{"formula": "Ag1 Al1 Mo2 O8", "sg": "P-3m1", "case": "fixed ScAgMo2O8 cell", "xc": "HSE06", "calculated minimum direct band gap [eV]": 4.922}
{"formula": "Cu1 Fe3", "sg": "Pmm2", "xc": "r2SCAN+rVV10", "cell volume per atom [Å^3/atom]": 12}
{"formula": "KTaO3", "sg": "Pm-3m", "case": "-1% biaxial strain in the (110) plane", "measured": "unstrained KTaO3 (perovskite, Pm-3m): density = 6.97 g/cm³", "xc": "HSE06", "theoretical density [g cm⁻³]": 7.113, "avg. NN distance r_NN [Å]": 2.144, "shortest Ta–X distance (X in the first shell) [Å]": 1.974, "longest Ta bond length in the first coordination shell [Å]": 1.991, "strain component in the direction normal to (110) [%]": 0.659}
{"formula": "Al3 Rh5", "sg": "Cmmm", "xc": "r2SCAN", "longest Al bond length in the first coordination shell [Å]": 3.205}
{"formula": "Bi1 Ge1 Sc1 Te4", "case": "2D sheet", "xc": "r2SCAN", "harmonic average of the effective mass of holes over crystal directions [m_0]": 0.422}
{"formula": "Hg1 Pb2 Sn3 Te6", "sg": "C2/m", "xc": "PET-MAD-S 1.6 (machine-learned potential)", "formation energy from the elements [eV per atom]": -0.3}
{"formula": "Mo1 Ta2 W4", "sg": "R-3m", "xc": "EAM (force field)", "cell volume per atom [Å^3/atom]": 16}
{"formula": "ZrV2SiC4", "sg": "P3m1", "xc": "MACE-MPA-0 (machine-learned potential)", "cell volume per atom [Å^3/atom]": 12}
{"formula": "C5 Si3 Ti2", "sg": "I-4m2", "xc": "HSE06", "calculated energy gap [eV]": 1.0}
{"formula": "Al1 H1 Rb1 Sb1", "sg": "P63mc", "xc": "revTPSS", "cell volume per atom [Å^3/atom]": 28}
{"formula": "vacancy-ordered double perovskite rubidium hexachloroplatinate", "case": "(001) biaxial strain, ε = -0.5%", "measured": "unstrained Rb2PtCl6 (cubic, Fm-3m): density = 3.94 g/cm³ (291 K)", "xc": "r2SCAN", "theoretical density [g cm⁻³]": 3.881, "avg. NN distance r_NN [Å]": 2.598, "shortest Pt–X distance (X in the first shell) [Å]": 2.335, "longest Pt bond length in the first coordination shell [Å]": 2.336, "strain component in the direction normal to (001) [%]": 0.444}
{"formula": "C4H7BrINS2", "sg": "Cc", "xc": "rVV10", "lowest optical-branch frequency at the BZ center (negative for an imaginary mode) [cm-1]": 35.44}
{"formula": "Ruddlesden–Popper Sr3Ti2O7", "case": "(110) biaxial strain, ε = -3%", "measured": "unstrained Sr3Ti2O7 (I4/mmm): volume = 12.92 Å³/atom (diffraction)", "xc": "PET-OMat-S+D3(BJ) (machine-learned potential)", "cell volume per atom [Å^3/atom]": 12}
{"formula": "In1 Li1 Ni1 Zr1", "sg": "P4222", "xc": "MACE-MPA-0 (machine-learned potential)", "v_t (polycrystal) [km s⁻¹]": 2.367, "elastic-constant Debye temperature T_D [K]": 306.5}
{"formula": "Na2BaBe2F8", "sg": "R-3m", "xc": "HSE06+BSE", "lowest direct exciton binding energy [eV]": 1.634, "lowest dipole-allowed exciton energy [eV]": 7.511, "index of refraction n at a wavelength of 589 nm accounting for electron-hole attraction": 1.473}
{"formula": "SnS", "sg": "P63mc", "case": "at 1.5 GPa", "xc": "MS1", "enthalpy difference with respect to the B1 phase [meV per atom]": 162.7}
{"formula": "Cu1 Lu1 S1 Se1", "sg": "C2/m", "xc": "r2SCAN", "cell volume per atom [Å^3/atom]": 21}
{"formula": "ordered Sb2Se0.5Te2.5", "sg": "Imm2", "xc": "PET-MAD-S 1.6 (machine-learned potential)", "cell volume per atom [Å^3/atom]": 31}
{"formula": "BaMgSeSO8", "sg": "R3", "case": "at 7.5 GPa", "xc": "DD-RSH-CAM", "calculated minimum direct band gap [eV]": 9.405}
{"formula": "Cl2 F6 Fe1", "sg": "R-3", "case": "at 4.5 GPa", "xc": "r2SCAN+D3(BJ)", "ΔV/V_0 [%]": -12.77}
{"formula": "orthorhombic barium disilicide", "case": "(100) biaxial strain, ε = +2.4%", "measured": "BaSi2 (Pnma): smallest direct gap = 1.39 eV (film, 500 nm, 295 K, direct absorption edge from photocurrent spectrum)", "xc": "r2SCANh", "calculated minimum direct band gap [eV]": 1.493}
{"formula": "In8 La2 Rh1", "sg": "P4/mmm", "xc": "r2SCAN+rVV10", "calculated energy gap [eV]": 0.0}
{"formula": "Pd2 Rh3", "sg": "R-3m", "xc": "SevenNet-l3i5 (machine-learned potential)", "lowest optical-branch frequency at the BZ center (negative for an imaginary mode) [cm-1]": 60.22}
{"formula": "Cu2 Pb1 S4 Zn1", "sg": "P-42m", "xc": "PET-OMAD-S (machine-learned potential)", "remark": "without LO-TO splitting", "maximum zone-center phonon frequency (no LO-TO splitting) [cm-1]": 296}